Calculated properties

formula & symmetry & case & functional & remark & result & experiment \\
\hline
methylated amorphous SiO2 (a model of SiOCH), with 2.8 Si-CH3 and 1.4 OH per nm², carrying the product of O-H* + Ru(tmm)(CO)3 → O-Ru(CO)3(tmm·H)* & - & reaction Ru(CO)3(tmm·H)* + H2 → Ru(CO)2(tmm·H)(H2)* + CO, 1.45 nm² surface unit cell & r2SCAN+rVV10 & one patch of a glass that a learned potential made; the precursor's own reaction is doubtful; the slab may have a lower form & length of the new Ru-H bond in the product 1.80 Å & - \\
chlorinated monoclinic HfO2(-111), with 9.2 Cl per nm² & - & reaction HfBr2* + 2 Cl* → Hf vacancy + HfCl2Br2(g) at a top Hf atom (originally bonded to 4 O and 3 Cl), 1.31 nm² cell & r2SCAN+rVV10 & not checked against measurements; includes the strain of a crowded layer; may include a rearrangement of the surface & desorption energy of the etch product 1.53 eV & - \\
layered hexagonal Ga$_{0.75}$Sc$_{0.25}$N doped with 16.7 cat% La, held flat & - & 0 GPa, Ga$_{28}$Sc$_{12}$La$_8$N$_{48}$ quasirandom supercell, single configuration & r2SCAN+rVV10 & - & mean Bader charge of Ga 1.60 e; mean Bader charge of La 1.82 e; mean Bader charge of Sc 1.90 e; mean Bader charge of N -1.71 e & - \\
gas-phase dissociation AlF3(NCMe)⁺ → AlF2(NCMe) + F⁺ & - & NCMe: acetonitrile & ωB97M-V//ωB97X-D3(BJ) & not checked against measurements; unsure, as CCSD(T) disagrees & dissociation energy at 0 K 12.65 eV & - \\
amorphous InGaZnO4 of low density (4.75 g/cm³) & - & O atom (bonded to 1 In and 2 Ga at 1.84 to 2.09 Å), defect-free, quenched sample 7 & r2SCAN with semicore states & such values missed their lab check; a learned potential made the glass & quadrupole coupling C_Q of ¹⁷O 4.35 MHz & - \\
rearranged form of bare β-Si3N4(0001), after replacing 2 N by 3 O at 2.7 places per nm² & - & surface unit cell of 1.50 nm² & HSE06//r2SCAN+rVV10 & a rebuilt layer, which a real surface needn't reach & shift of the vacuum level from the unmodified surface (against the potential deep in the slab) 0.24 eV & - \\
amorphous InGaZnO_x (In/Ga/Zn molar ratio 4/1/1) & - & O atom (of those within 4 Å) whose 1s level changes most at an O vacancy (charge 0) & r²SCAN & such values missed their lab check; a learned potential made the glass; some sites may ionize in a larger cell; some sites aren't minima in HSE06; some sites include a lasting rearrangement of the glass & size of the quadrupole coupling C_Q of ¹⁷O (mean over 12 sites) 3.54 MHz; size of the quadrupole coupling C_Q of ¹⁷O (lowest of 12 sites) 0.96 MHz; size of the quadrupole coupling C_Q of ¹⁷O (highest of 12 sites) 5.78 MHz; scatter (1σ) of the size of the quadrupole coupling C_Q of ¹⁷O (over 12 sites) 1.48 MHz & - \\
C2 adsorbed on Si-terminated C54-TiSi2(111) & - & - & rev-vdW-DF2 & this method missed its lab check & formation energy (against CH4(g) and H2(g)) 3.54 eV & - \\
surface step Al(CH$_3$)$_2$* + TiF$_4$* → Al(CH$_3$)$_2$F* + TiF$_3$* on the aluminum-terminated (110) face of Al$_3$Ti & - & - & RPBE//rev-vdW-DF2 & this method puts whole depositions too far uphill & reaction energy (each species adsorbed separately) 0.42 eV & - \\
amorphous In-Ga-Zn oxide (In:Ga:Zn = 3:1:2) & - & Zn atom (bonded to 4 O; 2.43 Å from the defect) at interstitial H (charge +1; as a hydroxyl; nearest metals Zn at 2.4 Å, In at 2.7 Å, In at 2.7 Å, In at 2.7 Å and Ga at 3.4 Å) & HSE06 on r2SCAN geometries & such values missed their lab check; a learned potential made the glass; the sign means little, as η is near 1 & quadrupole coupling C_Q of ⁶⁷Zn -20.4 MHz & - \\
SnO2 (P42/mnm) with H on 1.04% of the O sites (5.7×10²⁰ cm⁻³) & - & periodic array of neutral dopants, at the undoped r2SCAN lattice, no spin-orbit coupling & LAK on r2SCAN geometries & not checked against measurements & Fermi level above the conduction band edge (undoped host with as many electrons in jellium) 0.862 eV & - \\
cubic intermetallic NiAl & Pm$\bar{3}$m & isolated 1.07 nm thick (111) slab, 13-atomic-layer slab, Al termination on both surfaces, ordered Cl overlayer adsorbed on the upper one at a coverage of 7.1 atoms/nm², 300 K, current ∥ [10$\bar{1}$], atomic-sphere projection & r²SCAN & - & share of the ballistic conductance (layer 6 from the top, Ni) 15.9 %; share of the ballistic conductance (layer 7 from the top, Al) 1.5 %; share of the ballistic conductance (layer 8 from the top, Ni) 17.2 %; share of the ballistic conductance (layer 9 from the top, Al) 1.2 %; share of the ballistic conductance (layer 10 from the top, Ni) 14.6 %; share of the ballistic conductance (layer 11 from the top, Al) 1.5 % & - \\
bare tungsten(110) & - & reaction MoO2Cl2 → MoOCl2* + O* at a full inhibitor layer of acetylacetone (enol) (bound by Hacac → C5H7O2* + ½ H2; 2.7 per nm²), 1.48 nm² periodic slab, gas held at 10 Pa & transition-state theory on rev-vdW-DF2//r2SCAN+rVV10 & not checked against measurements; from a constrained structure, not a true saddle; the rate leaves out the wait in a deeper state, so may be far too fast; the top may be a constrained point on the way into the layer; with estimated vibrations & Arrhenius activation energy of the reaction from the adsorbed state (400 °C) 0.55 eV; log10 of the rate constant of the reaction from the adsorbed state in s⁻¹ (400 °C) 8.0; log10 of the reverse rate constant in s⁻¹ (400 °C) -5.0; log10 of the reaction probability per collision (400 °C) -5.6 & - \\
interstitial Cu at the Σ7 (321)[-111] symmetric tilt grain boundary in diamond-cubic Si & - & charge +1, one solute atom per 1.66 nm² & r²SCAN & not checked against measurements; no finite-size charge correction & segregation energy from an interstitial site in bulk Si (negative if bound) (most stable site) -0.48 eV & - \\
hexagonal intermetallic Au$_2$InGa$_2$ & P6$_3$/mmc & - & PBEsol & - & lattice constant a 4.2113 Å; lattice constant c 12.9531 Å & a = 4.21, c = 12.986 Å (single crystal, 293 K, single-crystal X-ray diffraction) \\
bare copper(111) & - & reaction Ru(EtCp)(dmpd) → Ru(dmpd)* + EtCp* (Ru(EtCp)(dmpd) = (2,4-dimethylpentadienyl)(ethylcyclopentadienyl)ruthenium), 0.88 nm² surface unit cell & optB88-vdW//r2SCAN+rVV10 & not checked against measurements & reaction energy (from the separated reactants to the adsorbed products) -0.52 eV & - \\
gaseous CF3CHF & - & name: 1,2,2,2-tetrafluoroethyl radical & ωB97M-V//ωB97X-D3(BJ) & not checked against measurements & vertical ionization energy 10.24 eV; vertical electron affinity 0.66 eV; anion vertical detachment energy 2.39 eV & - \\
amorphous In-Ga-Zn oxide (In:Ga:Zn = 2:2:1) & - & O atom (bonded to 1 In and 2 Ga; 3.22 Å from the defect) at interstitial H (charge +1; as a hydroxyl; nearest metals Ga at 2.3 Å, Zn at 2.5 Å, Zn at 2.9 Å, In at 3.0 Å and In at 3.1 Å) & LAK on r2SCAN geometries & such values missed their lab check; a learned potential made the glass & quadrupole coupling C_Q of ¹⁷O -3.86 MHz & - \\
Hf-doped InGaZnO$_4$ (R3m, 25% of Zn sites substituted, 3.1×10²¹ cm⁻³) & - & periodically doped crystal, Ga and Zn segregated by layer, neutral dopants, cell held at the pristine r2SCAN size and shape, no spin-orbit interaction & HSE06 on r2SCAN geometries & not checked against measurements & number of free electrons per dopant 2; computed band gap of the undoped host 2.996 eV & - \\
Hf–O bond-breaking reaction between OH⁻ and Hf(OH)$_3$-OSi(OH)$_3$ (hafnium silicate in the cluster approximation) under aqueous conditions & - & 1 M etchant, +3 explicit H2O, hydrolytic cleavage & ωB97M-V/C-PCM//B3LYP-D4 & this method missed its lab check; the change with temperature is unreliable; the metal has fewer neighbors than in many solids, so may react far more easily than its film; the metal may hold too few waters; ωB97M-V's barriers on metals are below measured ones; forms with a further bridge, which can be much lower, were left out & log10 of the Eyring rate per bond in s⁻¹ (80 °C, 1 mol/L of etchant) 3.2 & - \\
Mo(C$_2$H$_5$)I$_3$* + H* → MoI$_3$* + C$_2$H$_6$* on Mo(110) & - & - & RPBE//rev-vdW-DF2 & further bonds break past the saddle & activation barrier from the separately adsorbed reactants 0.77 eV & - \\
half-Heusler BiNiMg & F$\bar{4}$3m & - & PBEsol & - & lattice constant a 6.1803 Å & a = 6.166 Å (cubic fluorite-like) \\
loss of Cl⁻ from ZrOCl$_2$ on gas-phase electron attachment to leave neutral ZrOCl & - & - & PBE0-D3(BJ)//ωB97X-D3(BJ) & not checked against measurements & thermochemical threshold energy at 0 K 1.48 eV & - \\
Ru(0001) surface under thermal ALD of Ru with [RuCl2(CO)3]2 and N2O supplied in turn & - & doses: 10 Pa for 2 s then 100 Pa for 10 s, with 5 s purges & a mean-field microkinetic model on rev-vdW-DF2 (worse than guessing on published processes) & this model missed its lab check; the model has no sink for the precursor's carbon, so any that stays limits growth; no growth of Ru, with solid RuO2 favoured; that may be false, as this functional puts deposition too far uphill; not yet steady & net Ru growth per cycle (100 °C) 0.00 atoms/nm² & - \\